Calculated properties

According to r²SCAN, Al6C3N2 in R-3m has a cell volume per atom of 11 A^3/atom. Experiment gives it a volume of 11.08 Å³/atom (diffraction).
According to r2SCAN+U, trirutile Cr2O6W has a cell volume per atom of 10 A^3/atom. In the lab, it shows a volume of 10.28 Å³/atom (diffraction).
According to r2SCAN+rVV10, Ba3HfNb4O15 in P4bm has a cell volume per atom of 14 A^3/atom.
At the r²SCAN level, CoPrSi in P4/nmm shows a cell volume per atom of 19 A^3/atom.
At the r²SCAN level, Ba2CdTe3 in Pnma shows a cell volume per atom of 38 A^3/atom. In experiments on it, the volume is 37.20 Å³/atom (293 K, diffraction).
According to r²SCAN, Ag3ZrF7 in Cm has a cell volume per atom of 15 A^3/atom.
At the r²SCAN level, As4Hf3Ni4 in Pm shows a cell volume per atom of 16 A^3/atom.
According to PBEsol, O4PbZr in P2/c has a cell volume per atom of 13 A^3/atom.
At the rev-vdW-DF2 level, InSiTe3 in P-31m shows a cell volume per atom of 31 A^3/atom.
According to r2SCAN+rVV10, MgO5Te2 in Pbcn has a cell volume per atom of 14 A^3/atom. Experimentally, MgO5Te2 (Pbcn) has a volume of 14.44 Å³/atom (295 K, diffraction).
At the r2SCAN+rVV10 level, TeBr in C2/m shows a cell volume per atom of 33 A^3/atom.
According to r2SCAN+rVV10, As2Ba2Cd in Cmc21 has a cell volume per atom of 32 A^3/atom. Experimentally, it has a volume of 32.18 Å³/atom (150 K, diffraction).
According to r2SCAN+rVV10, GaNaSe4Zn2 in I-42m has a cell volume per atom of 24 A^3/atom.
According to r2SCAN+rVV10, AsTeBr in C2/m has a cell volume per atom of 29 A^3/atom.
According to r²SCAN, BaBiDyO6Sr in F-43m has a cell volume per atom of 16 A^3/atom.
According to r2SCAN+rVV10, zinc-blende cadmium sulfide has a cell volume per atom of 25 A^3/atom. In experiments on CdS (F-43m), the volume is 24.81 Å³/atom (diffraction).
At the r²SCAN level, Al5IrZr in P4/mmm shows a cell volume per atom of 17 A^3/atom.
According to rev-vdW-DF2, Br3Cl in P-1 has a cell volume per atom of 32 A^3/atom.
According to r2SCAN+rVV10, Ag2SiS3 in P21/c has a cell volume per atom of 21 A^3/atom.
At the r²SCAN level, CoPTe in Pbca shows a cell volume per atom of 17 A^3/atom.
At the r²SCAN level, C2Ti3Tl in P63/mmc shows a cell volume per atom of 14 A^3/atom.
According to r2SCAN+rVV10, BaCu3S3 in Pm-3n has a cell volume per atom of 19 A^3/atom.
According to r2SCAN+rVV10, kalicinite (potassium bicarbonate) has a cell volume per atom of 12 A^3/atom. Experimentally, it has a volume of 12.80 Å³/atom (diffraction).
At the r2SCAN+rVV10 level, I2K2ORb2 in I4/mmm shows a cell volume per atom of 36 A^3/atom.
According to r²SCAN, O4PtV in Cmmm has a cell volume per atom of 10 A^3/atom.
At the r²SCAN level, Co3Dy2Fe in R-3m shows a cell volume per atom of 15 A^3/atom.
According to r2SCAN+rVV10, Rb3Te2S in P-62m has a cell volume per atom of 42 A^3/atom.
At the r²SCAN level, LaRh2Ti2 in I4/mmm shows a cell volume per atom of 20 A^3/atom.
According to r²SCAN, HfN2Sc2 in R-3m has a cell volume per atom of 14 A^3/atom.
According to HSE06, Ba2O3Pb in P21/c has a cell volume per atom of 21 A^3/atom.
According to rev-vdW-DF2, KCl5 in Cm has a cell volume per atom of 30 A^3/atom.
At the r2SCAN+U level, FeGe2MgO6 in C2/c shows a cell volume per atom of 11 A^3/atom.